First-principles data

1. Hf<sub>6</sub>Mn<sub>3</sub>NiIr<sub>2</sub> in Immm, orthorhombic: PBEsol volume 15.8 Å³ per atom
2. Mg<sub>2</sub>Zn<sub>3</sub>CdSe<sub>4</sub>Te<sub>2</sub> in Cm, monoclinic: r2SCAN volume 27.0 Å³ per atom
3. CGe<sub>7</sub> in P3m1, trigonal: PET-MAD-S 1.6 (machine-learned potential) volume 20.1 Å³ per atom
4. CaAlSi in Imma, orthorhombic: r2SCAN volume 19.3 Å³ per atom
5. ordered PbSi<sub>0.25</sub>Ge<sub>0.75</sub> in P3m1, trigonal: AM05 volume 31.9 Å³ per atom
6. ZnS (zinc sulfide) in P6<sub>3</sub>mc, hexagonal: r²SCAN+D3(BJ)-ATM volume 19.4 Å³ per atom [expt.: volume = 19.78 Å³/atom (16-layer polytype, diffraction)]
7. Cu<sub>2</sub>FeCl<sub>4</sub> in I-42m, tetragonal: MACE-MPA-0 (machine-learned potential) volume 23.4 Å³ per atom
8. Pb<sub>4</sub>CdTeSe<sub>4</sub> in I4/m, tetragonal: PET-OMAD-S (machine-learned potential) volume 28.1 Å³ per atom